{"compound": "cubic Y2O3", "space_group": "Ia-3", "system": "window: 120 400", "method": "DFT (r2SCAN)", "position of the strongest Raman peak between 120 and 400 cm⁻¹ [1/cm]": 375, "Raman scattering efficiency of the strongest peak in the 120–400 cm⁻¹ range [10⁻⁹ per cm and steradian]": 140.6, "total Raman scattering efficiency in the 120–400 cm⁻¹ range (excluding LO modes) [10⁻⁹ per cm and steradian]": 176.2, "area of the dominant Raman band in the 120–400 cm⁻¹ window normalised to the whole-spectrum area [%]": 69, "maximum zone-center phonon frequency without the nonanalytic correction [1/cm]": 592, "lab value": "highest zone-centre phonon 592 cm⁻¹ (powder, Raman)"}
{"compound": "NaAuGe2Cl6", "space_group": "Pa-3", "system": "window: 120 400", "method": "DFT (r2SCAN)", "remark": "with a line 69% as strong at 220 cm⁻¹", "position of the strongest Raman peak between 120 and 400 cm⁻¹ [1/cm]": 385}
{"compound": "V2CaO6", "space_group": "C2/m", "method": "DFT (r2SCAN)", "remark": "with a line 100% as strong at 164 cm⁻¹", "position of the strongest Raman peak between 120 and 400 cm⁻¹ [1/cm]": 259}
{"compound": "RePbO4F", "space_group": "P-1", "system": "window: 120 400", "method": "r2SCAN+rVV10", "position of the strongest Raman peak between 120 and 400 cm⁻¹ [1/cm]": 342, "Raman scattering efficiency of the strongest peak in the 120–400 cm⁻¹ range [10⁻⁹ per cm and steradian]": 85.4, "total Raman scattering efficiency in the 120–400 cm⁻¹ range (excluding LO modes) [10⁻⁹ per cm and steradian]": 535.3, "area of the dominant Raman band in the 120–400 cm⁻¹ window normalised to the whole-spectrum area [%]": 5, "maximum zone-center phonon frequency without the nonanalytic correction [1/cm]": 1014}
{"compound": "AuLiGe2Cl6", "space_group": "R-3", "method": "DFT (r2SCAN)", "remark": "with a line 80% as strong at 126 cm⁻¹", "position of the strongest Raman peak between 120 and 400 cm⁻¹ [1/cm]": 217}
{"compound": "TaAlO4", "space_group": "C2/m", "method": "DFT (r2SCAN)", "remark": "with a line 97% as strong at 241 cm⁻¹", "position of the strongest Raman peak between 120 and 400 cm⁻¹ [1/cm]": 283}
{"compound": "GeSe2O8", "space_group": "P-3", "system": "window: 120 400", "method": "r2SCAN+D4", "position of the strongest Raman peak between 120 and 400 cm⁻¹ [1/cm]": 365, "Raman scattering efficiency of the strongest peak in the 120–400 cm⁻¹ range [10⁻⁹ per cm and steradian]": 222.5, "total Raman scattering efficiency in the 120–400 cm⁻¹ range (excluding LO modes) [10⁻⁹ per cm and steradian]": 454.5, "area of the dominant Raman band in the 120–400 cm⁻¹ window normalised to the whole-spectrum area [%]": 21, "maximum zone-center phonon frequency without the nonanalytic correction [1/cm]": 1058}
{"compound": "La4Si2O7S3", "space_group": "I4_1/amd", "method": "DFT (r2SCAN)", "remark": "with a line 81% as strong at 121 cm⁻¹", "position of the strongest Raman peak between 120 and 400 cm⁻¹ [1/cm]": 341}